Computed values

formula; space group; system; functional; result; lab value
CdRh2SnSe4; P2/m; no spin; r²SCAN; bulk modulus 84 GPa; -
BiAuCs6F2; Fm-3m; -; r²SCAN; theoretical least direct gap 0.49 eV; -
K3Mn2CoP3; Pmmn; -; r²SCAN; net moment 0.3 μB/atom; -
CaC2-III; -; -; r²SCAN; net moment 0.0 μB/atom; -
BiAuCs2; Cmme; -; r²SCAN+rVV10; "density 6.37 g/cm³; energy above competing phases 27 meV/atom; cohesive energy 2.49 eV/atom"; -
beta-AgK2F4; -; -; r²SCAN; "strongest hopping in the frontier d bands 0.012 eV; spread of the frontier d orbitals' levels 0.00 eV; width of the frontier d band 0.13 eV; dimensions in which the strong hoppings join the ions 2"; -
V3GaO6; P1; -; r²SCAN+U+rVV10; "largest atomic moment 1.50 μB; magnetisation 0.00 T; lead of parallel spins over the best other order -9 meV per magnetic atom"; -
La2O4; C2/m; -; r²SCAN; volume 16 Å³/atom; -
Pd2As; P63/mmc; -; r²SCAN; energy of formation -0.2 eV/atom; -
zircon-type LuAsO4; -; -; GGA-PBE; energy of formation -2.3 eV/atom; -
Sn4IrK; I4/mcm; -; r²SCAN; "density 6.69 g/cm³; energy above competing phases 50 meV/atom; cohesive energy 3.73 eV/atom; states at Fermi level 0.13 per eV per atom"; -
Ba2SiP4; I-42d; -; LAK; energy of formation -0.9 eV/atom; -
PaNaO3; Im-3; element: Na; PET-OMat, harmonic (on a structure that the potential relaxed and DFT didn't); "lowest optical phonon at Γ (negative if imaginary) by a learned potential 17 cm⁻¹; highest phonon at Γ without the LO shift by a learned potential 743 cm⁻¹; lowest phonon among the waves that double the cell (negative if imaginary) by a learned potential 21 cm⁻¹; most imaginary phonon (negative, or 0 if there is none) by a learned potential 0 cm⁻¹; top of the phonon spectrum by a learned potential 774 cm⁻¹; mean phonon frequency by a learned potential 249 cm⁻¹"; -
Ga2Zn6Sr3Ge4; I4/mmm; -; r²SCAN; energy of formation -0.4 eV/atom; -
AlNiTa; F-43m; -; HSE; theoretical least direct gap 0.21 eV; -
Cu5CaAs3; Cmcm; -; r²SCAN+rVV10; volume 16 Å³/atom; -
CuBr; Fddd; -; HSE; theoretical least direct gap 2.32 eV; CuBr (F-43m): band gap = 3.07 eV (1.6 K)
ordered Zr0.5Ti0.5Co; Fm-3m; -; GGA-PBE; net moment 0.5 μB/atom; -
AuLi2Sb; F-43m; -; HSE; volume 18 Å³/atom; volume = 16.71 Å³/atom (diffraction)
MnTlIO6; P312; -; r²SCAN; net moment 0.0 μB/atom; -
CuFeKAs2; I-4m2; -; r²SCAN; "density 4.81 g/cm³; cohesive energy 3.37 eV/atom; states at Fermi level 0.444 per eV per atom"; -
Y2NiFeO6; P21/c; -; r²SCAN+U; volume 11 Å³/atom; -
NbKO3; P63/mmc; -; r²SCAN; net moment 0.0 μB/atom; -
InRh2Sc; Fm-3m; -; r²SCAN; "shear modulus 82 GPa; Young's modulus 211 GPa"; -
Y2O3; R-3c; compare: structure; RPBE against the same structure; energy in RPBE above the lower structure in its try's report 53 meV per atom; -
EuHBr; P4/nmm; -; r²SCAN; "shear modulus 23.7 GPa; Young's modulus 59 GPa"; -
Fe2Sr2OS2F2; I4/mmm; -; HSE; theoretical least direct gap 3.04 eV; -
CuBa2F6; Cmce; -; r²SCAN+rVV10; theoretical band gap 1.5 eV; -
AgTlS2; I-42d; -; r²SCAN+rVV10; energy of formation -0.2 eV/atom; -
Zr3Sc2Sb3; P63/mcm; -; r²SCAN; "density 6.77 g/cm³; energy above competing phases 66 meV/atom; cohesive energy 4.89 eV/atom; states at Fermi level 0.82 per eV per atom"; -
C3S2Cl4; Pc; -; r²SCAN+D4; volume 23 Å³/atom; -
La4Cu2S3; P-3m1; -; r²SCAN; volume 24 Å³/atom; -